Computed values

- SrMg2Sb2O8 (R-3), in the unit cell of SrMg2P2O8: r2SCAN+D3(BJ) ε(0) 15
- GaAl4AsSb4 (R3m), under biaxial strain of -3% in the (0001) plane: GGA-PBEsol cell volume per atom 27 A^3/atom
- ordered Mg0.75Zn0.25Se (Cmmm): vdW-DF3-opt2 (remark: doubtful) harmonic average of the effective mass of holes over crystal directions 0.579 m_0
- cubic antiperovskite Ca3GeO (Pm-3m): SevenNet-0 (machine-learned potential) cell volume per atom 21 A^3/atom [experimental value: volume 21.14 Å³/atom (diffraction)]
- Heusler FeCo2Ga, under biaxial strain of +0.8% in the (001) plane: PBEsol+DMFT max. long-lived d moment (PM state) 2.591 Bohr magnetons, largest instantaneous d-shell magnetic moment 2.794 Bohr magnetons
- ScAuO2 (R-3m): MACE-MPA-0+D3(BJ) (machine-learned potential) formation energy per atom -2.3 eV per atom
- MnGaGe (P4/nmm), -3.6% biaxial strain in the (100) plane, other dimensions held: PBEsol+DMFT max. long-lived d moment (PM state) 1.989 Bohr magnetons, largest instantaneous d-shell magnetic moment 2.623 Bohr magnetons
- TiTeHI (R3m), in the unit cell of TiSeHI: r2SCAN+D3(BJ) (remark: without LO-TO splitting) highest optical phonon frequency at Γ 903 cm^-1